Be2YN2Br (P-6m2), (11-20) surface, 6.3 Å film by r²SCAN (remark: doubtful: it includes the strain energy of another functional's geometry) -> surface energy γ -0.7 J/m²
bcc Fe, point defect Ni_Fe, substituted fraction x = 1/32 by GGA-PBEsol -> ΔE_sub 0.3 eV
rhombohedral InSe by LDA -> volume 28 Å^3/atom
TiMoN2 (P-3m1, #164), neutral point defect Mo_Ti, supercell size: 36 atoms, reference: pure elements by PET-MAD-S 1.6 (machine-learned potential) -> energy of formation 2.4 eV
Hf2Zr2Se3S5, atomically thin sheet by TPSS (remark: doubtful: it includes the strain energy of another functional's geometry) -> mixing energy relative to isostructural HfZrSe4 and HfZrS4 sheets 1.821 meV/atom
GeS2 (P3_221, #154), (10-10)-oriented surface, film thickness 11.5 Å by HSE -> theoretical E_g (direct) 3.062 eV
MnP-type PdSi (Pnma, #62) by GGA-PBEsol -> volume 15 Å^3/atom; vs measured: volume 14.65 Å³/atom (diffraction)
B2 FeCo, (1 1 0)-oriented surface, film thickness 16.1 Å by GGA-PBE -> magnetization M 2.3 μ_B/atom